Calculated properties

orthorhombic dimanganese boride (space group #70) was studied in r2SCAN meta-GGA, where its mean atomic volume equals 9.2 Å³ per atom. In experiments on Mn2B (I4/mcm), the volume is 9.29 Å³/atom (diffraction).
C40 vanadium disilicide (space group #181) was studied in r2SCAN+rVV10, where its mean atomic volume equals 12.4 Å³ per atom. Experimentally, it has a volume of 12.82 Å³/atom (diffraction).
Within r2SCAN (on a learned potential's structures, which DFT didn't relax again where its forces were small, with any size correction from that potential's own relaxations), MgSnN2 (space group Pna21) is found to have a copper interstitial migration energy along the most favorable pathway of 0.474 eV.
Ga<sub>3</sub>AlN<sub>4</sub> (space group #6) was studied in at 0 K, r2SCAN, where its largest clamped electro-optic coefficient equals 0.86 pm/V, its maximum clamped electro-optic figure of merit n³r equals 10.0 pm/V and its maximum clamped EO figure of merit n³r/ε<sub>r</sub> (ε<sub>r</sub> in the field direction) equals 1.00 pm/V.
Within r2SCAN meta-GGA, Mn<sub>4</sub>Fe<sub>3</sub>Al (space group #12) is found to have a calculated density of 6.58 g/cm^3, a decomposition energy (negative if stable) of 87 meV atom⁻¹, a cohesive energy per atom of 3.82 eV atom⁻¹ and a DOS at the Fermi level of 0.48 per eV per atom.
Tb<sub>3</sub>NiSi<sub>2</sub> (space group #62) was studied in r2SCAN meta-GGA (remark: 4f moments left out; the magnetic order is undecided), where its maximum on-site magnetic moment equals 0.09 Bohr magnetons, its magnetisation μ<sub>0M</sub> equals 0.08 T and its unsigned degree of spin polarisation at E<sub>F</sub> equals 22 %.
Within r2SCAN meta-GGA, SrZn<sub>2</sub>O<sub>3</sub> (space group #36) is found to have an E<sub>form</sub> of -2.07 eV atom⁻¹.
Within r2SCAN+rVV10, AgIn<sub>16</sub>Ga<sub>15</sub>Sb<sub>32</sub> (space group #119) is found to have a modulus of rigidity (G) of 22 GPa and a Young's modulus of 57 GPa.
YAlGeO<sub>5</sub> (space group #55) was studied in G0W0 from r2SCAN, where its calculated minimum direct gap minus fundamental gap from G0W0, excluding exciton binding equals 0.05 eV.
Within r2SCAN meta-GGA, the HgCdSeS (11-20) surface (space group #160) is found to have an adsorption energy of intact H<sub>2</sub> (r²SCAN) of -0.06 eV.
Within r2SCAN meta-GGA, Sr<sub>3</sub>Au<sub>8</sub>Sn<sub>3</sub> (space group #58) is found to have a magnetic moment of 0.00 μB/atom.
In7GaO12 (space group C2/c) was studied in r2SCAN meta-GGA, where its calculated density equals 6.98 g/cm^3, its decomposition energy (negative if stable) equals 19 meV atom⁻¹ and its cohesive energy per atom equals 4.55 eV atom⁻¹.
Within r2SCAN meta-GGA, RhGa5 (space group I4/mcm) is found to have a bulk modulus B<sub>0</sub> of 97 GPa.
Li<sub>13</sub>P<sub>4</sub>N<sub>10</sub>Br<sub>3</sub> (space group #225) was studied in HSE06 hybrid DFT, where its calculated band gap equals 4.78 eV.
calcium indate (space group #227) was studied in a search for surface states (r2SCAN), where its calculated extension of empty surface states into the gap from the conduction band edge equals 0.04 eV, its calculated intrusion of filled surface bands into the bulk gap equals 0.31 eV and its calculated total in-gap energy width of surface states equals 0.34 eV.
Within r2SCAN meta-GGA, LaBN<sub>2</sub> (space group #2) is found to have an E<sub>b</sub> (hydrogenic donor) of 96.3 meV, a hydrogenic donor radius of 3.7 Å and a static dielectric constant for point-charge screening of 20.7.
Interstitial C in HfTi3N4 (space group Pm-3m) was studied in r2SCAN meta-GGA (remark: with one N atom pushed out of its site), where its single-atom carbon binding energy in the host equals -4.07 eV and its ΔV<sub>rel</sub>(C_i) equals 10.6 Å³.
Within r2SCAN meta-GGA, the MgGa<sub>2</sub>GeN<sub>4</sub> (010) surface (space group #31) is found to have an E<sub>surf</sub> of 1.82 J/m2.
Zr5Sn3 (space group P63/mcm) was studied in r2SCAN meta-GGA, where its E<sub>form</sub> equals -0.63 eV atom⁻¹. Experiment gives it a formation enthalpy of -569.6 kJ/mol (direct synthesis calorimetry).
strontium orthoplumbate (space group #55) was studied in the study of doping limits (r2SCAN, against HSE06's band edges), where its p-type doping limit relative to the valence band maximum equals 0.98 eV and its n-type Fermi-level limit below E<sub>C</sub> equals -0.33 eV.
Within r2SCAN+rVV10, tetragonal palladium sulfide is found to have an elongation of the equilibrium morphology of 1.16, a flatness of the equilibrium crystal shape of 1, a surface area fraction of the dominant form on the equilibrium crystal shape of 28 %, a weighted surface energy γ̄ (Wulff shape) of 1.15 J/m2, a nanoparticle formation energy (size 5 nm) of -0.315 eV atom⁻¹ and a sphericity Ψ of the equilibrium particle shape of 0.96.
Within HSE06 hybrid DFT, Hf<sub>2</sub>N<sub>2</sub>S (space group #164) is found to have a calculated band gap of 1.76 eV.
TaNbSe (space group #129) was studied in vdW-DF-cx, where its calculated band gap equals 0.00 eV.
Within r2SCAN, against HSE06's band edges, interstitial N in Zn4SeS3 (space group R3m) is found to have a position of the defect's donor level below E<sub>CBM</sub> of 2.00 eV, an E<sub>A</sub> − E<sub>V</sub> of 1.87 eV and a deepest defect level measured from the nearest band edge of 0.85 eV.
Be<sub>35</sub>TcO<sub>36</sub> (space group #156) was studied in r2SCAN meta-GGA, where its maximum on-site magnetic moment equals 2.63 Bohr magnetons and its magnetisation μ<sub>0M</sub> equals 0.11 T.
Within r2SCAN meta-GGA, Mn2CrO4 (space group C2/c) is found to have a fully quasi-harmonic mean linear thermal expansivity at T = 300 K computed with r2SCAN of 5.0 ×10⁻⁶ K⁻¹ and a percentage of the positive CTE contribution offset by negative-Grüneisen modes at 300 K (r2SCAN) of 9 %.
the LaBiOSe<sub>2</sub> (001) surface (space group #129) was studied in r2SCAN+rVV10, where its ionization potential equals 5.37 eV.
Within r2SCAN+rVV10, neutral V<sub>Te</sub> in CsTmCdTe<sub>3</sub> (space group #63) (remark: 4f moments left out) is found to have a net moment change per monovacancy (ΔM<sub>vac</sub>) of 0.00 Bohr magnetons.
The (0001) surface of KP3O8 (space group P-3) was studied in r2SCAN meta-GGA, where its ionization potential equals 6.01 eV.
Within r2SCAN meta-GGA, NbP (space group I41md) is found to have a calculated density of 6.44 g/cm^3, a decomposition energy (negative if stable) of -166 meV atom⁻¹, a cohesive energy per atom of 6.02 eV atom⁻¹ and a DOS at the Fermi level of 0.05 per eV per atom. Experimentally, it has a density of 6.5 g/cm³ (tetragonal, 298 K).
BaGe<sub>7</sub>P<sub>12</sub> (space group #148) was studied in HSE06 hybrid DFT, where its calculated smallest direct gap equals 1.74 eV.
Within r2SCAN meta-GGA, the Ce<sub>3</sub>Al<sub>4</sub>Si<sub>6</sub> (10-13) surface (space group #164) is found to have an E<sub>surf</sub> of 0.83 J/m2.